Simulation summary

crystal; space group; system; theory; remark; result; observed
Mo2Cr3Fe; R-3m; -; r²SCAN; -; "unit cell dimension a 4.693 Å; c-axis lattice parameter 11.88 Å; volumetric mass density 8.878 g/cm^3; average nearest-neighbour interatomic distance 2.492 Å; average distance between Cr and its 6 nearest neighbours 2.364 Å"; -
trigonal C3 Ta1 Ti2; #164; N replacing C (next to 3 Ta and 3 Ti), 1 in every 12 substituted; r²SCAN; -; "unit cell dimension a 3.096 Å; c-axis lattice parameter 7.549 Å; average bond length at the dopant site (6 nearest neighbors) 2.213 Å; relative change in volume per atom -0.423 %"; -
cubic K1 La1 O6 Ta2; #225; -; r²SCAN; -; unit cell dimension a 8.041 Å; -
tetragonal Mg1 Pd6 Ta1; #123; Mn replacing Mg, 1 in every 4 substituted; r²SCAN; -; "unit cell dimension a 3.938 Å; c-axis lattice parameter 7.821 Å; average bond length at the dopant site (12 nearest neighbors) 2.792 Å; relative change in volume per atom -0.202 %"; -
tetragonal Ag1 Pt5 Si1; #123; -; r²SCAN; -; "unit cell dimension a 3.921 Å; c-axis lattice parameter 7.116 Å"; -
HfNb7Al2C6; P3m1; B substituting for C (site 6 of 6), 16.7% B; r²SCAN; -; "unit cell dimension a 3.160 Å; c-axis lattice parameter 24.48 Å; average bond length at the dopant site (6 nearest neighbors) 2.280 Å; relative change in volume per atom 0.780 %"; -
trigonal Ca2 Cd1 O3; #164; F replacing O (next to 3 Ca and 3 Cd), 1 in every 12 substituted; r²SCAN; -; "unit cell dimension a 3.415 Å; c-axis lattice parameter 8.287 Å; average bond length at the dopant site (6 nearest neighbors) 2.489 Å; relative change in volume per atom 2.531 %"; -
trigonal Co9 Ir1 Ru4; #156; -; GGA-PBEsol; -; "unit cell dimension a 2.593 Å; c-axis lattice parameter 28.07 Å"; -
Heusler-type trimanganese silicide; -; -; r²SCAN; doubtful: the cells may be in different spin or electronic states, so their differences needn't come from the stated change; "unit cell dimension a 5.570 Å; volumetric mass density 7.414 g/cm^3; average nearest-neighbour interatomic distance 2.412 Å; average distance between Si and its 8 nearest neighbours 2.412 Å"; a = 5.715 Å (diffraction), density 6.6 g/cm³ (cubic, theoretical density)
hexagonal B1 Co3 Fe1 Y1; #191; O replacing B, 1 in every 6 substituted; r²SCAN; -; "unit cell dimension a 5.049 Å; c-axis lattice parameter 6.782 Å; average bond length at the dopant site (6 nearest neighbors) 2.064 Å; relative change in volume per atom 0.491 %"; -
orthorhombic C4 N4 Pt1 Rb2; #74; -; GGA-PBEsol; -; "unit cell dimension a 7.398 Å; b-axis lattice constant 11.09 Å; c-axis lattice parameter 11.14 Å"; a = 7.438, b = 11.143, c = 11.19 Å (diffraction, on the paper's own axes)
hexagonal Co6 Hf1 Si6; #191; -; r²SCAN; -; "unit cell dimension a 4.849 Å; c-axis lattice parameter 7.470 Å; volumetric mass density 7.650 g/cm^3; average nearest-neighbour interatomic distance 2.350 Å; minimum interatomic distance 2.329 Å"; -
Ti3IrCo2; P4/mmm; Mn substituting for Co, 1 in 8; GGA-PBEsol; -; "unit cell dimension a 2.958 Å; c-axis lattice parameter 9.152 Å; average bond length at the dopant site (8 nearest neighbors) 2.542 Å; relative change in volume per atom -0.063 %"; -
trigonal Al1 Te2 Zr6; #157; -; r²SCAN; -; "unit cell dimension a 7.600 Å; c-axis lattice parameter 3.981 Å"; -
MoW2O8; Amm2; -; r²SCAN; -; "unit cell dimension a 3.780 Å; b-axis lattice constant 6.521 Å; c-axis lattice parameter 10.17 Å"; -
stannite-type copper zinc tin selenide; -; Sc replacing Sn, 1 in every 4 substituted; r²SCAN; -; "unit cell dimension a 5.682 Å; c-axis lattice parameter 11.42 Å; average bond length at the dopant site (4 nearest neighbors) 2.569 Å; relative change in volume per atom -0.297 %"; -
tetragonal Se2 Te1 Zn3; #119; Bi replacing Se, 1 in every 10 substituted; r²SCAN; -; "unit cell dimension a 4.169 Å; c-axis lattice parameter 17.34 Å; average bond length at the dopant site (4 nearest neighbors) 2.672 Å; relative change in volume per atom 2.102 %"; -
ZrV2Ga4; I4/mmm; Sc substituting for Zr, 1 in 4; r²SCAN; -; "unit cell dimension a 6.437 Å; c-axis lattice parameter 5.156 Å; average bond length at the dopant site (4 nearest neighbors) 2.739 Å; relative change in volume per atom 0.068 %"; -
monoclinic titanium trisulphide (TiS3); #11; -; r²SCAN+D3(BJ); -; "unit cell dimension a 4.976 Å; b-axis lattice constant 3.398 Å; c-axis lattice parameter 8.764 Å"; a = 4.973, b = 3.405, c = 8.815 Å (powder XRD at room temperature, on the paper's own axes)
GaAl3As3Sb; Amm2; Sn substituting for Al (next to 2 As and 2 Sb), 1 in 12; r²SCAN; -; "unit cell dimension a 4.124 Å; b-axis lattice constant 8.303 Å; c-axis lattice parameter 11.63 Å; average bond length at the dopant site (4 nearest neighbors) 2.693 Å; relative change in volume per atom 1.776 %"; -
tetragonal Ga1 Ge4 La2 Zn3; #115; -; r²SCAN; -; "unit cell dimension a 4.581 Å; c-axis lattice parameter 9.650 Å"; -
tetragonal Co1 Ga4 Ni3 Y2; #115; -; r²SCAN; -; "unit cell dimension a 4.023 Å; c-axis lattice parameter 9.813 Å"; -
tetragonal Ga2 Ni2 Sr1; #129; -; r²SCAN; -; "unit cell dimension a 4.253 Å; c-axis lattice parameter 9.735 Å; volumetric mass density 6.497 g/cm^3; average nearest-neighbour interatomic distance 2.582 Å; minimum interatomic distance 2.406 Å"; -
ScPt2Ag; I4/mmm; -; r²SCAN; -; "unit cell dimension a 4.116 Å; c-axis lattice parameter 7.778 Å"; -
Mg2YNi; Cmcm; -; r²SCAN; -; "unit cell dimension a 4.043 Å; b-axis lattice constant 9.948 Å; c-axis lattice parameter 8.217 Å; volumetric mass density 3.944 g/cm^3; average nearest-neighbour interatomic distance 2.744 Å; minimum interatomic distance 2.704 Å"; -
triclinic Ge6 S1 Se4 Te1; #1; As replacing Te, 1 in every 4 substituted; GGA-PBEsol; -; "unit cell dimension a 3.906 Å; b-axis lattice constant 6.806 Å; c-axis lattice parameter 10.63 Å; average bond length at the dopant site (6 nearest neighbors) 2.714 Å; relative change in volume per atom -1.990 %"; -
tetragonal Au2 Zr1; #139; -; r²SCAN; -; "unit cell dimension a 3.576 Å; c-axis lattice parameter 8.795 Å"; a = 3.53 Å (MoSi2 type)
monoclinic Fr6 Ga8 Sn1; #8; pair arrangement: intermediate; r²SCAN; -; "unit cell dimension a 9.279 Å; b-axis lattice constant 16.78 Å; c-axis lattice parameter 14.33 Å; minimum distance between the two tin atoms 3.942 Å"; -
WVS4; P-6m2; Fe substituting for V, 1 in 4; rev-vdW-DF2; -; "unit cell dimension a 3.145 Å; c-axis lattice parameter 12.10 Å; average bond length at the dopant site (6 nearest neighbors) 2.295 Å; relative change in volume per atom -1.290 %"; -
monoclinic calcium monoaluminate (CaAl2O4); #11; Fe replacing Al (site 1 of 2), 1 in every 8 substituted; HSE; -; "unit cell dimension a 5.590 Å; b-axis lattice constant 3.785 Å; c-axis lattice parameter 7.077 Å; average bond length at the dopant site (6 nearest neighbors) 2.010 Å; relative change in volume per atom 1.671 %"; -
tetragonal Co1 Ru3 Ta1 Ti3; #99; -; GGA-PBEsol; -; "unit cell dimension a 3.046 Å; c-axis lattice parameter 12.19 Å"; -
orthorhombic ordered Mg0.75Hg0.25Se; #31; Bi replacing Hg, 1 in every 4 substituted; HSE; -; "unit cell dimension a 8.555 Å; b-axis lattice constant 7.422 Å; c-axis lattice parameter 6.967 Å; average bond length at the dopant site (4 nearest neighbors) 2.958 Å; relative change in volume per atom 1.989 %"; -